When CaIn2As2 (space group P6_3/mmc, No. 194) is calculated with HSE03, the theoretical bandgap energy is 0.34 eV.

We ran DFT (r2SCAN) on MoN (space group Pnma) and found that its ρ is 9.035 g/cc, its average nearest-neighbor distance is 2.149 Å, its unit-cell edge length a is 5.622 Å, its unit cell dimension b is 2.860 Å, its c-axis length is 5.027 Å and its smallest separation between any molybdenum atom and another atom is 2.149 Å. In experiments on MoN (phase not stated), the density is 9180 kg/m³.

When C20H28F2O4 (space group P2_1/c, No. 14) is calculated with PBEsol+D3(BJ) (remark: doubtful), the directionally averaged hole effective mass (harmonic mean) is 7.888 m_e.

When Mn3Pt7 (space group C2/m, No. 12) (spins alternating (010) planes) is calculated with DFT (r2SCAN), the net magnetic moment μ is 0.00 μ_B/atom.

When La2AlGaO6 (space group R-3, No. 148) is calculated with DFT (PBEsol), the lowest zone-centre optic mode frequency (negative when imaginary) is 26.57 cm-1, the strong-absorption edge at α = 10 × 10⁴ cm⁻¹ is 4.886 eV, the R at 589 nm is 15.27 %, the refractive index n (λ = 589 nm) is 2.283, the k at 589 nm is 0.000 and the refractive index n (λ = 193 nm) is 2.507.

When BaAgAuSiTe3Se (space group P1, No. 1) is calculated with DFT (PBEsol), the average volume per atom is 29.5 Å3/atom.

We ran PET-OMAD-S (machine-learned potential) on MgPd6Ga (space group P4/mmm, No. 123) and found that its heat of formation is -0.47 eV/atom.

When Ca2TaO3 (space group Immm, No. 71) (at 16 GPa) is calculated with mBEEF, the electronic DOS in a window of about ±0.2 eV centered on the Fermi energy is 0.354 states/eV per atom.

We ran mBJ on ordered Sn0.75Ge0.25O2 (space group Pmmm, No. 47) (-0.5% biaxial strain in the (010) plane) and found that its electron band mass is 0.27 m_e.

When Nd2Co2Al (space group Immm, No. 71) (at 20 GPa) is calculated with DFT (PBEsol) (remark: doubtful: the average over energy may be far from the value at the Fermi level itself, and can even change the other way), the electronic DOS in a window of about ±0.2 eV centered on the Fermi energy is 2.888 states/eV per atom.

When Hf4RuN4 (space group I4/m) is calculated with BEEF-vdW, the average volume per atom is 12.6 Å3/atom.

We ran SCAN+rVV10 on Zr2N2Te (space group P6_3/mmc, No. 194) and found that its electronic DOS in a window of about ±0.2 eV centered on the Fermi energy is 0.095 states/eV per atom.

We ran DFT (r2SCAN) on CoMn2NbO6 (space group P1, No. 1) (remark: doubtful) and found that its electron band mass is 2.61 m_e.

When HfAu4Zn (space group C2/m) is calculated with DFT (PBEsol), the lowest zone-centre optic mode frequency (negative when imaginary) is 63.22 cm-1.

When Y2CoIr2Au (space group C2/m, No. 12) is calculated with DFT (r2SCAN), the ρ is 12.60 g/cc, the average nearest-neighbor distance is 2.737 Å, the unit-cell edge length a is 8.769 Å, the unit cell dimension b is 5.513 Å, the c-axis length is 5.264 Å and the lattice parameter β (conventional cell) is 122.0 °.

We ran PET-OMat-S (machine-learned potential) on IrMn3Ag2 (space group Pm, No. 6) (remark: doubtful; without LO-TO splitting) and found that its highest phonon wavenumber at q = 0 (without LO–TO splitting) is 211 cm-1.

We ran HLE17 on Sn3PtS7Te (space group R3m, No. 160) (remark: doubtful) and found that its electron band mass is 0.59 m_e.

When Ta4Nb4Mo (space group I4/mmm, No. 139) is calculated with PET-OMat-S (machine-learned potential), the C44 is 11.11 GPa, the polycrystalline Poisson's ratio ν (Hill average) is 0.447, the aggregate compressional wave velocity VP is 4.147 km/s, the speed of sound (shear waves, polycrystal) is 1.289 km/s and the Debye temperature derived from elastic moduli is 167.0 K.

When Zr3Ti3Sn2Ge (space group P-62m, No. 189) is calculated with DFT (r2SCAN), the electronic DOS in a window of about ±0.2 eV centered on the Fermi energy is 0.519 states/eV per atom.

When Sb3S4 (space group R-3m, No. 166) is calculated with rev-vdW-DF2, the average volume per atom is 24.4 Å3/atom.

We ran hybrid DFT (HSE06) on Gd3S2F4 (space group I4/mmm, No. 139) (-3% uniaxial strain along [001]) and found that its average volume per atom is 16.3 Å3/atom.

When Sc4LiAg3 (space group P4/mmm, No. 123) is calculated with MS-B86bl, the average volume per atom is 20.5 Å3/atom.

When TaMo (space group C2/m, No. 12) is calculated with DFT (r2SCAN), the bulk modulus B is 237 GPa.

When LaYO3 (space group P2/c, No. 13) is calculated with HISS (remark: doubtful), the directionally averaged hole effective mass (harmonic mean) is 1.140 m_e.

When Mo2ZnO4 (space group Fd-3m, No. 227) (+1.5% uniaxial strain along [110], other dimensions held) is calculated with DFT (r2SCAN), the average nearest-neighbor distance is 1.960 Å, the minimum distance from O to its nearest neighbors is 1.893 Å and the distance from oxygen to the furthest atom in its first coordination sphere is 2.124 Å.

When MnSnPb (space group Ima2) is calculated with DFT (r2SCAN) (remark: doubtful: it includes the strain energy of another functional's geometry), the heat of formation is 0.14 eV/atom.

We ran rev-vdW-DF2 on GeBiSbTe4 (space group P21/m) and found that its theoretical lowest direct band-gap energy E_dir is 0.380 eV. Experiment gives GeBiSbTe4 (trigonal, R-3m) a band gap of 0.2 eV.

When ScP (space group P6_3/mmc, No. 194) (started as wurtzite) is calculated with SOGGA, the heat of formation is -1.21 eV/atom. As measured, ScP (Fm-3m) has a formation enthalpy of -343 kJ/mol (298 K, Knudsen effusion at 1767-2209 K).

We ran DFT (PBEsol) on In3Te2 (space group R-3m, No. 166) and found that its heat of formation is -0.24 eV/atom.

When ZnBi2Te (space group R3m, No. 160) is calculated with PBEsol+D3, the bulk modulus B is 41 GPa.

We ran evGW0@r2SCAN on C2Cl4N3P (space group Cmcm, No. 63) (at 1.5 GPa) and found that its theoretical lowest direct band-gap energy E_dir is 6.378 eV.

We ran HISS on AgIrS2 (space group P-3m1, No. 164) and found that its C44 is -2.04 GPa.